Computed values

Compound, Space group, Case, Method, Remark, Result, lab value
rocksalt potassium chloride, No. 225, -, r²SCAN, -, mean atomic volume 31.2 A^3/atom, volume = 31.15 Å³/atom (diffraction)
cubic FeMn, No. 221, -, r²SCAN, -, magnetization M 3.17 μB/atom, -
rutile-type ruthenium dioxide, -, -, GGA-PBE, -, density of electronic states g(E) within roughly 0.4 eV on either side of the Fermi level 0.631 states/eV per atom, -
GaAlP2, P3m1, "(11-20) surface, 5.8 Å film", r²SCAN, -, electron affinity 4.54 eV, -
InGa3PBiSb2, Cm, -, GGA-PBE, -, average nearest-neighbor distance around Sb (CN = 4) 2.730 angstrom; average nearest-neighbor distance around Bi (CN = 4) 2.778 angstrom, -
InGaNAs, Pm, -, PBE+D3(BJ), doubtful: it includes the strain energy of another functional's geometry, "energy of mixing ΔE_mix (reference states: In2NAs and Ga2NAs, both in space group Pmn21) 5.065 meV/atom", -
orthorhombic MgCoGeO4, No. 74, "neutral missing O atom (next to 1 Co, 1 Ge and 2 Mg), pure-element reservoirs, 28-atom supercell", r²SCAN, doubtful: it includes the strain energy of another functional's geometry, E_f 5.19 eV, -
bcc Fe, Im-3m, "(110) surface, 13.8 Å film", MEAM (force field), -, surface formation energy 2.35 J m⁻², "Fe (bcc, Im-3m): mean surface energy = 2.1 J/m²"
monoclinic ordered MoS1.25Te0.75, No. 6, -, PBE+D3(BJ), -, mean atomic volume 19.8 A^3/atom, -
L10 NiFe(110) slab, -, film 5.2 angstroms in thickness, LDA, -, surface formation energy 3.37 J m⁻², -
monoclinic Sn2GeSi5C4, No. 6, -, rSCAN, -, density of electronic states g(E) within roughly 0.4 eV on either side of the Fermi level 0.172 states/eV per atom, -
hexagonal LaH2F, No. 191, "O substituting for H, 6.25% O-doped", GGA-PBEsol, "doubtful: the moment doesn't fit the electron count, so bands are partly filled on this k-mesh", M_tot per cell 0.556 μB; highest spin magnetic moment among all atomic sites 0.069 μB, -
triclinic BaSrCd4P4, No. 2, -, HSEsol, -, calculated largest energy gap near the Fermi level 1.348 eV; calculated HOMO-LUMO gap 1.348 eV, -
gamma-gallium selenide, -, "free-standing 2D crystal, thickness 1 layer", rVV10, -, formation energy -0.50 eV/atom, -
scheelite-type zirconium silicate, -, -, GGA-PBE, -, lattice parameter a 4.770 angstrom; cell length c 10.63 angstrom; mass per unit volume 5.036 g/cm^3; average nearest-neighbour interatomic distance 1.747 angstrom; shortest interatomic contact 1.666 angstrom, "a = 4.738, c = 10.506 Å, density = 5.19 g/cm³ (scheelite type)"
brucite (MgH2O2), -, "free-standing 2D crystal, 2 monolayers", optB86b-vdW, -, hole conductivity effective mass (directional harmonic mean) 1.046 m₀, -
FeMoSi2, P21, -, GGA-PBEsol, -, magnetization M 0.07 μB/atom, -
orthorhombic WMo2(010) slab, No. 65, film 6.6 angstroms in thickness, LDA, -, density of electronic states g(E) within roughly 0.2 eV on either side of the Fermi level 0.844 states/eV per atom, -
rhombohedral ordered Sn0.125Ge0.125Si0.75, No. 160, "neutral missing Ge atom, pure-element reservoirs, 32-atom supercell", PET-OMat-S (machine-learned potential), -, E_f 2.28 eV, -
trigonal SnSSe, No. 156, "free-standing 2D crystal, 2 monolayers", LDA, doubtful, electron affinity 5.72 eV, -
monoclinic ordered Hf0.75Zr0.25S2, No. 10, "free-standing 2D crystal, thickness 1 layer", GLLB-SC, -, calculated VBM–CBM gap 2.28 eV, -
monoclinic ordered W0.25Mo0.75S2, No. 8, -, GGA-PBE, -, calculated smallest direct gap 1.556 eV, -
rhombohedral PdAu(10-10) slab, No. 166, film 5.7 angstroms in thickness, revPBE, -, density of electronic states g(E) within roughly 0.2 eV on either side of the Fermi level 0.880 states/eV per atom, -
triclinic SbI3ClF7, No. 1, -, SevenNet-l3i5 (machine-learned potential), doubtful: it includes the strain energy of another functional's geometry, formation energy -1.50 eV/atom, -